r²SCAN+rVV10 gives orthorhombic carbon tetrafluoride (Cmc2_1, No. 36) (at 2 GPa) a CBM effective mass of 0.65 m_0. DFT-HSE06 gives monoclinic Ag2CdGeSe3Te (Cm, No. 8) a computed energy band gap of 0.75 eV. DFT-r2SCAN predicts that tetragonal AgCuIn2S4 (I-42m, No. 121) has a volume per atom of 22.8 Å^3/atom. DFT-r2SCAN predicts that rhombohedral Re3HfS4Te4 (R3m, No. 160) has a density of states within about 0.4 eV of the Fermi energy of 0.425 states/eV per atom. DFT-PBEsol predicts that rhombohedral TiMnO3 (R3c, No. 161) (at 5 GPa) has a magnetization M of 0.00 Bohr magnetons per atom. DFT (LDA) predicts that alpha-magnesium (+3% biaxial strain in (0001), no Poisson relaxation) (remark: doubtful) has a density of states within about 0.2 eV of the Fermi energy of 0.397 states/eV per atom and a strain energy per atom of 10.84 meV/atom. PET-MAD-S 1.6+D3(BJ) (machine-learned potential) predicts that monoclinic C2H9N4O4As (Cc, No. 9) has a volume per atom of 9.1 Å^3/atom. AM05 predicts that tetragonal Cu2GaMnSe4 (I-42m, No. 121) (remark: doubtful: it includes the strain energy of another functional's geometry) has a formation energy of -0.34 eV atom⁻¹. DFT-HSE06 gives Y2Cr2C3 (C2/m) (+1% biaxial strain in the (001) plane) a computed energy band gap of 0.00 eV. DFT-PBEsol gives monoclinic B6As5Sb (Pm, No. 6) a hole conductivity effective mass (directional harmonic mean) of 0.238 m_0 and a 50th-percentile optical transition energy of 5.350 eV. LAK gives 2H-tungsten ditelluride (at 4 GPa) a strong-absorption onset (α = 10 μm⁻¹) of 1.554 eV, a 589 nm reflectivity of 41.96 %, a n at 589 nm of 4.377, an absorption index k at 589 nm of 1.120, a n at 193 nm of 1.563 and an absorption index k at 193 nm of 2.403. HLE16 gives CsSrBi (P4/nmm) a mean high-frequency relative permittivity of 5.591, a strong-absorption onset (α = 10 μm⁻¹) of 2.375 eV, a 589 nm reflectivity of 26.02 %, a n at 589 nm of 3.072, an absorption index k at 589 nm of 0.175 and a n at 193 nm of 0.858. DFT (LDA) predicts that tetragonal GeNi6Ga (P4/mmm, No. 123) has a magnetization M of 0.00 Bohr magnetons per atom. DFT-PBEsol gives monoclinic Au2Cr2O7 (C2/m, No. 12) a density of states within about 0.4 eV of the Fermi energy of 0.367 states/eV per atom. DFT-HSE06 predicts that orthorhombic lead zirconate (+3% biaxial strain in (001), no Poisson relaxation) has a computed minimum vertical band gap of 4.009 eV, a hole conductivity effective mass (directional harmonic mean) of 0.643 m_0, a strain energy per atom of 14.60 meV/atom and a ⟨σ_∥⟩ (tension positive) of 5.152 GPa. PBEsol+SOC predicts that tetragonal Fe2Ni9Cu (P4/mmm, No. 123) has a computed energy band gap of 0.00 eV. N12 gives trigonal Hf2Pt3Si4 (P-3m1, No. 164) a density of states within about 0.2 eV of the Fermi energy of 0.415 states/eV per atom. SCAN gives cubic Fr2KAlCl6 (Fm-3m, No. 225) a formation energy of -2.13 eV atom⁻¹. r²SCAN+rVV10 predicts that NiS2F2 (C2/m) has a lattice parameter a of 6.515 Å, a b lattice parameter of 3.019 Å, a unit-cell parameter c of 7.753 Å, a crystal density of 3.509 g/cm^3, an average distance from each atom to its closest neighbor of 1.944 Å and a lattice parameter β (conventional cell) of 93.58 deg. r²SCAN+D3(BJ) predicts that trigonal ZrSn4S4Se6 (P3m1, No. 156) has a computed minimum vertical band gap of 1.177 eV. DFT-r2SCAN predicts that monoclinic WAlO4 (C2/m, No. 12) (+3% biaxial strain parallel to (100)) has a volume per atom of 10.2 Å^3/atom. When unstrained WAlO4 (C2/m) is measured, the volume is 9.78 Å³/atom (diffraction). DFT-HSE06 gives orthorhombic URh2Si2 (Fmmm, No. 69) (+2.25% biaxial strain parallel to (110)) a density of states within about 0.4 eV of the Fermi energy of 0.340 states/eV per atom and a largest single-site spin moment (m_max) of 2.121 μB. In the lab, unstrained URh2Si2 (ThCr2Si2 type, I4/mmm) shows an ordered moment of 1.95 μB (for U). WC predicts that cubic MgNi2Ga (Fm-3m, No. 225) has a formation energy of -0.33 eV atom⁻¹. MEAM (force field) gives cubic FeCo7 (Fm-3m, No. 225) (-2% biaxial strain parallel to (001)) a strain energy per atom of 7.285 meV/atom and a ⟨σ_∥⟩ (tension positive) of -5.330 GPa. DFT (LDA) predicts that tetragonal iron(II) oxide (I4/mmm, No. 139) (lattice parameters set to FeN values) has a density of states within about 0.4 eV of the Fermi energy of 1.570 states/eV per atom and a largest single-site spin moment (m_max) of 2.541 μB. Experimentally, FeO (Fm-3m) has an ordered moment of 4.03 μB (for Fe, for the composition Fe₀.₉₉O, at 8 K, by neutron diffraction, on a powder). DFT-r2SCAN gives tetragonal LiCuGa2Te4 (I-42m, No. 121) a hole conductivity effective mass (directional harmonic mean) of 0.260 m_0. AM05 predicts that hexagonal SrPdCu4 (P-6m2, No. 187) (remark: doubtful: it includes the strain energy of another functional's geometry) has a formation energy of -0.15 eV atom⁻¹. DFT-HSE06 gives BeSe2 (Pnnm) a lattice parameter a of 4.865 Å, a b lattice parameter of 5.883 Å, a unit-cell parameter c of 3.664 Å, a crystal density of 5.287 g/cm^3, an average distance from each atom to its closest neighbor of 2.383 Å and a min. Se–1NN distance of 2.358 Å. PET-OMat-S (machine-learned potential) gives orthorhombic Fe3Au5 (Cmmm, No. 65) a volume per atom of 16.0 Å^3/atom. DFT-r2SCAN predicts that monoclinic Sr3CuPtO6 (C2/c, No. 15) has a largest single-site spin moment (m_max) of 0.597 μB. EV93 predicts that C7H8S (P21) (+3.6% biaxial strain in the (010) plane) (remark: doubtful) has a hole conductivity effective mass (directional harmonic mean) of 5.799 m_0. DFT-HSE06 gives orthorhombic Ba2Ca2ZnCu (Amm2, No. 38) a computed energy band gap of 0.00 eV.